Simulation summary

With HSEsol, we obtain for Sr2BiTaO6 (I4/m) a computed electronic band gap of 3.73 eV. Calculations on Rb<sub>2</sub>CdHfSe<sub>4</sub> (P-6m2, no. 187) (-0.75% isotropic strain within the (0001) plane) with DFT-PBE yield a lattice strain Δd/d<sub>0</sub> of the (0001) planes of 0.757 %. With PBE+D3(BJ), we obtain for ice VIII (water) (+0.5% isotropic strain within the (001) plane) a static dielectric constant ε<sub>0</sub> of 4.6. As measured, unstrained H2O (ice, P63/mmc) has a static permittivity of 94 (271 K). With mBJ, we obtain for TiCoBi (F-43m, no. 216) (in the unit cell of ZrCoBi) (remark: doubtful) a computed electronic band gap of 0.43 eV. Calculations on Rb<sub>3</sub>TaO<sub>8</sub> (I-42m, no. 121) with DFT-PBEsol yield a computed electronic band gap of 3.41 eV. With GFN1-xTB (tight binding), we obtain for Ag2HgI4 (I-4) (+1.2% biaxial strain in the (001) plane) a volume of 37.7 A^3/atom. Measurements on unstrained Ag2HgI4 (I-4) find a volume of 36.01 Å³/atom (diffraction). With SevenNet-0 (machine-learned potential), we obtain for Mg₂CdWO₆ (Imm2, No. 44) a lowest q = 0 optical phonon frequency ν<sub>opt</sub> (minus sign if imaginary) of -76.98 cm^-1. Calculations on CdAuSb (P4/nmm, no. 129) with r²SCAN+rVV10 yield a DOS at E<sub>F</sub> of 0.313 states/eV per atom. With DFT-PBEsol, we obtain for tetragonal BaO2 (I4/mmm) (+1.6% biaxial strain in the (100) plane) a lowest q = 0 optical phonon frequency ν<sub>opt</sub> (minus sign if imaginary) of 147.3 cm^-1, a mean high-frequency relative permittivity of 3.633 and a static refractive index n(0) averaged over directions of 1.906. When unstrained BaO2 (I4/mmm) is measured, the refractive index is 1.85 (at 589 nm, greatest principal value). With DFT-PBE, we obtain for cadmium telluride a ν (Hill average) of 0.333, an aggregate compressional wave velocity V<sub>P</sub> of 3.117 km/s, a transverse sound velocity v<sub>t</sub> of the polycrystalline aggregate of 1.561 km/s and a Θ<sub>D</sub> (elastic) of 157.3 K. Experiment gives it a Poisson's ratio of 0.4, a longitudinal speed of sound of 3.4 km/s (zincblende, 300 K), a transverse speed of sound of 1.7 km/s (zincblende, 300 K) and a Debye temperature of 162 K. Calculations on scandium niobate (P2<sub>1</sub>, no. 4) (in the unit cell of AlNbO<sub>4</sub>) with DFT-PBEsol yield a m<sub>e</sub>* of 1.85 m0. Calculations on NiCuAl (P3m1, no. 156) (+2.4% isotropic strain within the (10-10) plane) with DFT-PBE yield a volume of 12.8 A^3/atom. Calculations on Be3MgO4 (Amm2) with DFT-PBE yield a harmonic mean of the directional hole effective masses of 1.311 m0. Calculations on Mg<sub>2</sub>CdZnS<sub>4</sub> (I-42m, no. 121) (+2.4% isotropic strain within the (001) plane) with DFT-PBEsol yield a computed minimum direct band gap of 2.000 eV. Calculations on full-Heusler Ni<sub>2</sub>MnSn with DFT (LDA) yield a density of states N(E) averaged over approximately E<sub>F</sub> ± 0.2 eV of 0.698 states/eV per atom, an avg. Fermi velocity v<sub>F</sub> of 4.034 10⁵ m/s, a spin polarization around the Fermi energy of -31.03 % and a highest spin moment of any atom of 3.207 μB. Calculations on calcium metavanadate (Fm-3m, no. 225) (in the unit cell of CaTa<sub>2</sub>O<sub>6</sub>) with DFT-PBE yield a ν (Hill average) of 0.172, an aggregate compressional wave velocity V<sub>P</sub> of 7.270 km/s, a transverse sound velocity v<sub>t</sub> of the polycrystalline aggregate of 4.578 km/s and a Θ<sub>D</sub> (elastic) of 624.3 K. Calculations on Pb4C3Ge (P-4m2) (+3% biaxial strain in the (001) plane) with revPBE+D3(BJ) (remark: doubtful) yield a strain energy per atom of 9.397 meV per atom. Calculations on Sn<sub>3</sub>GeO<sub>8</sub> (Immm, no. 71) (uniaxially strained by +1.5% along [010]) with PBE+D3(BJ) yield a computed electronic band gap of 0.58 eV. Calculations on MoCr3O8 (Cmmm) (at 6 GPa) with DFT-r2SCAN yield a density of states N(E) averaged over approximately E<sub>F</sub> ± 0.4 eV of 0.252 states/eV per atom, a spin polarization around the Fermi energy of 92.81 % and a highest spin moment of any atom of 2.605 μB. Calculations on HfZrO4 (P-4m2) with DFT-PBE yield a computed minimum direct band gap of 4.413 eV. With DFT-PBE, we obtain for LaRu3GeSi (P63/mmc) a density of states N(E) averaged over approximately E<sub>F</sub> ± 0.4 eV of 0.868 states/eV per atom. Calculations on Ag3Pt3Si2 (Pmmm) with DFT-PBEsol yield a crystallographic density D<sub>x</sub> of 13.26 g cm⁻³, an average nearest-neighbour interatomic distance of 2.677 angstrom, an a-axis length of 3.886 angstrom, a b-axis length of 4.072 angstrom, a c-axis length of 7.635 angstrom and a mean Ag-site bond distance (CN = 12) of 2.788 angstrom. Calculations on LaLuTa2O8 (P2) with MACE-MPA-0 (machine-learned potential) (remark: without LO-TO splitting) yield a top zone-centre optical mode of 772 cm^-1. With MACE-MPA-0 (machine-learned potential), we obtain for cobalt metaphosphate (P4<sub>2</sub>/mnm, no. 136) (remark: without LO-TO splitting) a top zone-centre optical mode of 852 cm^-1. With DFT-PBEsol, we obtain for Pb5Se2Te3 (C2/m) (-0.5% biaxial strain in the (001) plane) a volume of 31.2 A^3/atom. With DFT-PBE, we obtain for alpha-ScHO<sub>2</sub> a formation energy of -2.62 eV/atom. Experiment gives ScHO2 (orthorhombic) a formation enthalpy of -1093.3 kJ/mol (298 K). Calculations on Rb<sub>2</sub>CrVF<sub>10</sub> (Pmc2<sub>1</sub>, no. 26) with DFT-r2SCAN yield a magnetic moment of 0.00 μB per atom. Calculations on ZrMoS<sub>4</sub> (P-6m2, no. 187) (-0.8% isotropic strain within the (0001) plane) with PBE+D3(BJ) (remark: doubtful) yield a density of states N(E) averaged over approximately E<sub>F</sub> ± 0.2 eV of 0.162 states/eV per atom. Calculations on InAlPSb (Pmm2) (-1% biaxial strain in the (001) plane) with PET-OMat-S (machine-learned potential) yield a strain energy per atom of 1.306 meV per atom and an avg. in-plane stress (+ = tension) of -0.766 GPa. With DFT (LDA), we obtain for Sn<sub>2</sub>Si<sub>6</sub>C<sub>7</sub>Ge (P3m1, no. 156) (+0.8% isotropic strain within the (0001) plane) a volume of 12.8 A^3/atom. Calculations on WMoS2Se2 (P3m1) (-1.2% biaxial strain in the (0001) plane) with PBE+D3(BJ) yield a lattice strain Δd/d<sub>0</sub> of the (0001) planes of 0.424 %. With DFT-PBEsol, we obtain for Zr<sub>4</sub>CP<sub>4</sub> (I4/mmm, no. 139) (+0.75% isotropic strain within the (001) plane) a lattice strain Δd/d<sub>0</sub> of the (001) planes of -0.948 %.